Al4B2N2As3P (P1), at 10 GPa by HSE → theoretical bandgap 0.64 eV
rhombohedral Pd3Co2AgIn2 (R3m, #160) by PBEsol+DMFT → theoretical bandgap 0.00 eV
tetragonal K2CdSiTe4 (I-42m, #121) by HSE → theoretical bandgap 1.91 eV
triclinic C26H17F2NO4 (P-1, #2), pressure: 6 GPa by HISS → theoretical bandgap 3.73 eV
rhombohedral SrB2PbS6 (R-3, #148) by CAM-B3LYP → theoretical bandgap 3.55 eV
tetragonal MgLaYAl (P4_2/mmc, #131) by optB88-vdW → theoretical bandgap 0.00 eV
trigonal Ti2Se3Te (P3m1, #156) by HSE → theoretical bandgap 0.34 eV
trigonal GeC (germanium carbide) (P3m1, #156) by TPSS → theoretical bandgap 0.00 eV
monoclinic AgTaI6 (C2/m, #12) by HSE06+D3 → theoretical bandgap 0.94 eV
orthorhombic In2Al2NAs3 (Amm2, #38) by r²SCAN → theoretical bandgap 0.00 eV
W2MoSe4Te2 (P3m1) by HSE06+D3 → theoretical bandgap 1.15 eV
tetragonal Pb2Zn2SeTe3 (P-4m2, #115) by GW (G0W0 from HSE06) → theoretical bandgap 0.69 eV
β-SnS (Cmcm), -2% biaxial strain in the (010) plane by r2SCAN0 → theoretical bandgap 1.03 eV; vs expt.: unstrained SnS (Pnma): band gap = 1.01 eV (powder, diffuse reflectance spectroscopy)
cubic Cs2SiH6 (Fm-3m, #225) by HSE → theoretical bandgap 3.41 eV
SrSnS2 (Amm2) by rev-vdW-DF2 → theoretical bandgap 0.26 eV
Al2SnGeO7 (Cm) by r2SCANh → theoretical bandgap 4.34 eV
monoclinic Ge4Sn4S2Te5Se (P2/m, #10) by HSE → theoretical bandgap 0.00 eV
tetragonal SrCaCu4O4 (I-4m2, #119), applied [100]–[001] shear of +6.75% by TASK (remark: doubtful: the cells may differ in a second way, such as a distortion that only some of them made, so their differences needn't come from the stated change) → theoretical bandgap 2.10 eV
Ag2ZnSnS4 (I-42m), at 6 GPa by LDA → theoretical bandgap 0.18 eV
trigonal AlGeSb (P-3m1, #164) by HSE → theoretical bandgap 0.00 eV
orthorhombic K2LiAgBr2Cl2 (Pmm2, #25) by HSE → theoretical bandgap 3.69 eV
triclinic C22H32O4 (P-1, #2) by r2SCAN+D3(BJ)-ATM → theoretical bandgap 3.10 eV
CoCu3Pt4 (P4/mmm), on the lattice of CoCu3Al4 by GGA-PBEsol → theoretical bandgap 0.00 eV
monoclinic C30H18 (P2_1/c, #14), pressure: 6 GPa by GW (G0W0 from r2SCAN) → theoretical bandgap 3.31 eV
trigonal Be4CdS5 (P3m1, #156) by rMGGAC → theoretical bandgap 1.82 eV
monoclinic V2MoO8 (C2, #5) by GGA-PBEsol (remark: doubtful: a label or description may not fit the structure that was computed) → theoretical bandgap 0.38 eV
monoclinic Ge6SnSi3C6 (Pm, #6) by HSE → theoretical bandgap 0.92 eV
tetragonal Nb3Fe2Au (P4/mmm, #123) by MS-PBEl → theoretical bandgap 0.00 eV
rhombohedral V2AlC (vanadium aluminum carbide) (R-3m, #166) by HSE → theoretical bandgap 0.00 eV; vs expt.: V2AlC (MAX phase): band gap = 0 eV (metallic, no gap)
rhombohedral UB2C (R-3m, #166) by r²SCAN → theoretical bandgap 0.00 eV; vs expt.: band gap = 0 eV (β, rhombohedral, a metal, no gap)
trigonal MgZn2SeTe2 (P3m1, #156) by LC-ωPBE → theoretical bandgap 6.13 eV
vacancy-ordered double perovskite cesium tellurium chloride by r²SCAN → theoretical bandgap 2.89 eV; vs expt.: optical gap = 2.51 eV (powder, optical absorption edge)